Calculations on NbO₆Si₂ [P3̄1m, no. 162] (-0.75% uniaxial strain along [0001]) with GGA-PBEsol yield an atomic volume of 9.1 Å³ per atom. With GGA-PBEsol, we obtain for CuSbSr [P6₃/mmc, no. 194] a density of states within about 0.2 eV of the Fermi energy of 0.191 states/eV per atom. Calculations on BrF₃Tl₄ [Pmmm, no. 47] with vdW-DF-cx yield a calculated Eg (direct) of 1.515 eV. With HSEsol, we obtain for Br₂Cl₄CsPtRb [I4̄m2, no. 119] a calculated Eg of 2.76 eV. With HSE, we obtain for In4GaN5 [I4/m] (+1.6% uniaxial strain along [100], other dimensions held) a calculated Eg (direct) of 1.958 eV, an energy relative to the unstrained structure of 2.744 meV atom⁻¹ and a σ (uniaxial, tension positive) of 4.926 GPa. Measurements on Ga0.2In0.8N (alloy, P63mc) find a band gap of 0.98 eV (film, 10 K, photoluminescence). Calculations on CSiTa₂ [P6₃/mmc, no. 194] (on the lattice of Zr2SiC) with r²SCAN yield a mean NN distance of 2.427 Å and a mean bond length between the Ta site and its 3 nearest neighbours of 2.267 Å. Calculations on BeGeLiNaSe₄ [I4̄, no. 82] (-0.5% uniaxial strain along [001]) with SCAN0 yield a calculated Eg (direct) of 4.316 eV. Calculations on InSbSe₄ [P2/m, no. 10] with HSE06+D3(BJ) yield a calculated Eg of 0.00 eV.